hexagonal CaRh<sub>3</sub>GaGe (space group P-6m2)
functional: PBEsol
VRH shear modulus G: 76.12 GPa
E<sub>Hill</sub>: 194.9 GPa
elastic modulus C<sub>11</sub>: 220.9 GPa
elastic modulus C<sub>12</sub>: 75.68 GPa
elastic modulus C<sub>13</sub>: 119.5 GPa
elastic modulus C<sub>33</sub>: 295.9 GPa

tetragonal Ca<sub>2</sub>CdSe<sub>2</sub>F<sub>2</sub> (space group P-4m2)
functional: PBEsol
VRH shear modulus G: 29.25 GPa
E<sub>Hill</sub>: 75.62 GPa
elastic modulus C<sub>11</sub>: 116.9 GPa
elastic modulus C<sub>12</sub>: 26.00 GPa
elastic modulus C<sub>13</sub>: 41.32 GPa

monoclinic Ca<sub>2</sub>Zr<sub>3</sub>O<sub>8</sub> (space group C2/m)
functional: PBEsol
VRH shear modulus G: 50.81 GPa
E<sub>Hill</sub>: 133.6 GPa
Poisson's ratio from the Hill-averaged bulk and shear moduli: 0.315
longitudinal sound speed in the polycrystalline material: 6.556 km/s
polycrystalline shear wave velocity: 3.410 km/s

cubic TiAgCu<sub>4</sub> (space group F-43m)
functional: PET-MAD-S 1.6 (machine-learned potential)
VRH shear modulus G: 64.59 GPa
E<sub>Hill</sub>: 166.7 GPa
elastic modulus C<sub>11</sub>: 196.3 GPa
elastic modulus C<sub>12</sub>: 100.6 GPa
elastic modulus C<sub>44</sub>: 78.93 GPa
Poisson's ratio from the Hill-averaged bulk and shear moduli: 0.290

monoclinic Li<sub>2</sub>ZnSnS<sub>2</sub>Se<sub>2</sub> (space group C2)
functional: MACE-MPA-0 (machine-learned potential)
VRH shear modulus G: 18.47 GPa
E<sub>Hill</sub>: 47.27 GPa
maximum zone-centre phonon frequency ω<sub>max</sub> of the modelled cell: 362.3 cm^-1
Poisson's ratio from the Hill-averaged bulk and shear moduli: 0.280
longitudinal sound speed in the polycrystalline material: 4.018 km/s
polycrystalline shear wave velocity: 2.223 km/s

orthorhombic Ag<sub>2</sub>CdHfSe<sub>2</sub>Te<sub>2</sub> (space group Fmm2)
functional: PET-OMAD-S (machine-learned potential)
VRH shear modulus G: 7.26 GPa
E<sub>Hill</sub>: 20.73 GPa
Poisson's ratio from the Hill-averaged bulk and shear moduli: 0.428
longitudinal sound speed in the polycrystalline material: 2.991 km/s
polycrystalline shear wave velocity: 1.060 km/s
Debye temperature from elastic constants: 116.0 K

orthorhombic TiIrPtNi (space group Pmmm)
functional: MACE-MPA-0 (machine-learned potential)
VRH shear modulus G: 137.2 GPa
E<sub>Hill</sub>: 348.8 GPa
Poisson's ratio from the Hill-averaged bulk and shear moduli: 0.271
longitudinal sound speed in the polycrystalline material: 5.465 km/s
polycrystalline shear wave velocity: 3.061 km/s
Debye temperature from elastic constants: 420.8 K

antiperovskite Mg<sub>3</sub>NBi
functional: PET-OMAD-S (machine-learned potential)
VRH shear modulus G: 52.36 GPa
E<sub>Hill</sub>: 127.7 GPa
elastic modulus C<sub>11</sub>: 125.5 GPa
elastic modulus C<sub>12</sub>: 50.91 GPa
elastic modulus C<sub>44</sub>: 65.76 GPa
maximum zone-centre phonon frequency ω<sub>max</sub> of the modelled cell: 417.0 cm^-1

orthorhombic Al<sub>2</sub>NP (space group Pmn2<sub>1</sub>)
functional: PET-MAD-S 1.6 (machine-learned potential)
VRH shear modulus G: 65.85 GPa
E<sub>Hill</sub>: 168.4 GPa
Poisson's ratio from the Hill-averaged bulk and shear moduli: 0.278
Vickers hardness predicted by an empirical model: 9.943 GPa
longitudinal sound speed in the polycrystalline material: 8.746 km/s
polycrystalline shear wave velocity: 4.846 km/s

monoclinic Sr<sub>2</sub>SbAs<sub>5</sub> (space group Cm)
functional: PBEsol
VRH shear modulus G: 20.35 GPa
E<sub>Hill</sub>: 52.63 GPa
maximum zone-centre phonon frequency ω<sub>max</sub> of the modelled cell: 232.8 cm^-1
E<sub>mix</sub> (ref. SrSb<sub>3</sub> and SrAs<sub>3</sub>, both C2/m): 7.777 meV/atom
Poisson's ratio from the Hill-averaged bulk and shear moduli: 0.293
longitudinal sound speed in the polycrystalline material: 3.606 km/s

tetragonal YTi<sub>2</sub>N<sub>3</sub> (space group I4/mmm)
functional: PET-MAD-S 1.6 (machine-learned potential)
VRH shear modulus G: 145.9 GPa
E<sub>Hill</sub>: 352.2 GPa
elastic modulus C<sub>11</sub>: 388.0 GPa
elastic modulus C<sub>12</sub>: 151.2 GPa
elastic modulus C<sub>13</sub>: 84.92 GPa
elastic modulus C<sub>33</sub>: 388.1 GPa

Hg7SeTe6 (space group R3m)
functional: PBEsol
VRH shear modulus G: 13.88 GPa
E<sub>Hill</sub>: 37.59 GPa
elastic modulus C<sub>11</sub>: 66.02 GPa
elastic modulus C<sub>12</sub>: 33.60 GPa
elastic modulus C<sub>13</sub>: 28.94 GPa
elastic modulus C<sub>33</sub>: 70.71 GPa

magnesite (magnesium carbonate), at 15 GPa
functional: r2SCAN
VRH shear modulus G: 95.16 GPa
E<sub>Hill</sub>: 244.2 GPa
elastic modulus C<sub>11</sub>: 383.4 GPa
elastic modulus C<sub>12</sub>: 129.9 GPa
elastic modulus C<sub>13</sub>: 120.0 GPa
observed: MgCO3 (R-3c) at ambient pressure: C11 = 259 GPa (ultrasonic), C13 = 58.8 GPa (ultrasonic); MgCO3 (magnesite, R-3c) at ambient pressure: shear modulus = 68 GPa, Young's modulus = 169.7 GPa, C12 = 75.6 GPa

tetragonal VMo<sub>2</sub>B<sub>2</sub> (space group P4/mbm)
functional: PET-OMAD-S (machine-learned potential)
VRH shear modulus G: 180.6 GPa
E<sub>Hill</sub>: 444.8 GPa
elastic modulus C<sub>11</sub>: 511.0 GPa
elastic modulus C<sub>12</sub>: 151.6 GPa
elastic modulus C<sub>13</sub>: 165.2 GPa
elastic modulus C<sub>33</sub>: 502.1 GPa

cubic Ba<sub>2</sub>TiPtO<sub>6</sub> (space group Fm-3m)
functional: PET-OMAD-S (machine-learned potential)
VRH shear modulus G: 91.21 GPa
E<sub>Hill</sub>: 233.1 GPa
elastic modulus C<sub>11</sub>: 286.6 GPa
elastic modulus C<sub>12</sub>: 118.7 GPa
elastic modulus C<sub>44</sub>: 96.38 GPa
Poisson's ratio from the Hill-averaged bulk and shear moduli: 0.278

InSbTeO6 (space group P312)
functional: MACE-MPA-0 (machine-learned potential)
VRH shear modulus G: 29.98 GPa
E<sub>Hill</sub>: 78.61 GPa
elastic modulus C<sub>11</sub>: 185.4 GPa
elastic modulus C<sub>12</sub>: 91.64 GPa
elastic modulus C<sub>13</sub>: 40.46 GPa
elastic modulus C<sub>33</sub>: 54.71 GPa

Ga2Al2Sb3As (space group Pmm2)
functional: PET-OMat-S (machine-learned potential)
VRH shear modulus G: 30.56 GPa
E<sub>Hill</sub>: 76.03 GPa
Poisson's ratio from the Hill-averaged bulk and shear moduli: 0.244
Vickers hardness predicted by an empirical model: 4.614 GPa
longitudinal sound speed in the polycrystalline material: 4.419 km/s
polycrystalline shear wave velocity: 2.571 km/s

rhombohedral Li<sub>2</sub>PbGeCl<sub>6</sub> (space group R3)
functional: MACE-MPA-0 (machine-learned potential)
VRH shear modulus G: 6.41 GPa
E<sub>Hill</sub>: 16.62 GPa
elastic modulus C<sub>11</sub>: 28.87 GPa
elastic modulus C<sub>12</sub>: 15.39 GPa
elastic modulus C<sub>13</sub>: 5.80 GPa
elastic modulus C<sub>33</sub>: 18.15 GPa

Rh2Pd3 (space group I4/mmm)
functional: PET-OMat-S (machine-learned potential)
VRH shear modulus G: 72.17 GPa
E<sub>Hill</sub>: 191.8 GPa
elastic modulus C<sub>11</sub>: 291.7 GPa
elastic modulus C<sub>12</sub>: 113.8 GPa
elastic modulus C<sub>13</sub>: 158.0 GPa
elastic modulus C<sub>33</sub>: 237.4 GPa

zinc-blende SiGe (space group F-43m), at 4.5 GPa
functional: r2SCAN
VRH shear modulus G: 67.08 GPa
E<sub>Hill</sub>: 165.5 GPa
elastic modulus C<sub>11</sub>: 168.7 GPa
elastic modulus C<sub>12</sub>: 70.85 GPa
elastic modulus C<sub>44</sub>: 82.86 GPa

trigonal Sr<sub>2</sub>CdI<sub>6</sub> (space group P-31m)
functional: rVV10
VRH shear modulus G: 6.60 GPa
E<sub>Hill</sub>: 17.31 GPa
elastic modulus C<sub>11</sub>: 29.22 GPa
elastic modulus C<sub>12</sub>: 10.21 GPa
elastic modulus C<sub>13</sub>: 9.74 GPa
elastic modulus C<sub>33</sub>: 20.95 GPa

monoclinic Cu<sub>2</sub>Al<sub>2</sub>SeTe<sub>3</sub> (space group C2)
functional: CAM-B3LYP
VRH shear modulus G: 29.75 GPa
E<sub>Hill</sub>: 75.49 GPa
Poisson's ratio from the Hill-averaged bulk and shear moduli: 0.269
longitudinal sound speed in the polycrystalline material: 4.319 km/s
polycrystalline shear wave velocity: 2.429 km/s
Debye temperature from elastic constants: 270.0 K

BeTe (space group F-43m)
functional: PBEsol
VRH shear modulus G: 40.68 GPa
E<sub>Hill</sub>: 99.65 GPa
elastic modulus C<sub>11</sub>: 99.95 GPa
elastic modulus C<sub>12</sub>: 40.54 GPa
elastic modulus C<sub>44</sub>: 50.22 GPa
observed: BeTe (F-43m): C11 = 89 GPa (film, Raman frequencies of folded acoustic phonons)

monoclinic Ba<sub>3</sub>SrZn<sub>2</sub>Bi<sub>2</sub>Sb<sub>2</sub> (space group Pm)
functional: HSE06
VRH shear modulus G: 16.18 GPa
E<sub>Hill</sub>: 41.46 GPa
Poisson's ratio from the Hill-averaged bulk and shear moduli: 0.281
longitudinal sound speed in the polycrystalline material: 3.002 km/s
polycrystalline shear wave velocity: 1.657 km/s
Debye temperature from elastic constants: 165.9 K

orthorhombic Cu<sub>2</sub>SnSSe<sub>2</sub> (space group Cmc2<sub>1</sub>)
functional: PBEsol
VRH shear modulus G: 24.55 GPa
E<sub>Hill</sub>: 65.78 GPa
Poisson's ratio from the Hill-averaged bulk and shear moduli: 0.340
longitudinal sound speed in the polycrystalline material: 4.263 km/s
polycrystalline shear wave velocity: 2.100 km/s
Debye temperature from elastic constants: 251.8 K

cubic TiCoCuIn (space group F-43m)
functional: PET-OMat-S (machine-learned potential)
VRH shear modulus G: 36.07 GPa
E<sub>Hill</sub>: 99.19 GPa
elastic modulus C<sub>11</sub>: 156.8 GPa
elastic modulus C<sub>12</sub>: 120.0 GPa
elastic modulus C<sub>44</sub>: 56.47 GPa
Poisson's ratio from the Hill-averaged bulk and shear moduli: 0.375

cubic Rb<sub>2</sub>NaHgF<sub>6</sub> (space group Fm-3m)
functional: PET-MAD-S 1.6 (machine-learned potential)
VRH shear modulus G: 17.95 GPa
E<sub>Hill</sub>: 47.11 GPa
elastic modulus C<sub>11</sub>: 70.90 GPa
elastic modulus C<sub>12</sub>: 27.26 GPa
elastic modulus C<sub>44</sub>: 15.75 GPa
Poisson's ratio from the Hill-averaged bulk and shear moduli: 0.312

monoclinic Zr<sub>2</sub>As<sub>2</sub>O (space group C2/m)
functional: MACE-MPA-0 (machine-learned potential)
VRH shear modulus G: 37.39 GPa
E<sub>Hill</sub>: 93.92 GPa
Poisson's ratio from the Hill-averaged bulk and shear moduli: 0.256
longitudinal sound speed in the polycrystalline material: 4.458 km/s
polycrystalline shear wave velocity: 2.553 km/s
Debye temperature from elastic constants: 310.3 K

PtNiGa (space group P63/mmc)
functional: MACE-MPA-0 (machine-learned potential)
VRH shear modulus G: 52.88 GPa
E<sub>Hill</sub>: 145.0 GPa
elastic modulus C<sub>11</sub>: 280.2 GPa
elastic modulus C<sub>12</sub>: 171.3 GPa
elastic modulus C<sub>13</sub>: 116.7 GPa
elastic modulus C<sub>33</sub>: 313.6 GPa

trigonal Zn<sub>4</sub>SeTe<sub>3</sub> (space group P3m1)
functional: Stillinger-Weber (force field)
VRH shear modulus G: 25.86 GPa
E<sub>Hill</sub>: 68.40 GPa
elastic modulus C<sub>11</sub>: 102.4 GPa
elastic modulus C<sub>12</sub>: 50.30 GPa
elastic modulus C<sub>13</sub>: 43.07 GPa
elastic modulus C<sub>33</sub>: 101.4 GPa

tetragonal Ti<sub>2</sub>PdNi<sub>3</sub>Al<sub>2</sub> (space group P-4m2)
functional: PET-OMat-S (machine-learned potential)
VRH shear modulus G: 47.53 GPa
E<sub>Hill</sub>: 129.8 GPa
elastic modulus C<sub>11</sub>: 245.4 GPa
elastic modulus C<sub>12</sub>: 87.27 GPa
elastic modulus C<sub>13</sub>: 147.1 GPa
elastic modulus C<sub>33</sub>: 190.1 GPa

cubic CuAl<sub>5</sub>O<sub>8</sub> (space group F-43m)
functional: HSE06
VRH shear modulus G: 97.14 GPa
E<sub>Hill</sub>: 252.8 GPa
elastic modulus C<sub>11</sub>: 313.4 GPa
elastic modulus C<sub>12</sub>: 161.1 GPa
elastic modulus C<sub>44</sub>: 114.4 GPa
maximum zone-centre phonon frequency ω<sub>max</sub> of the modelled cell: 829.6 cm^-1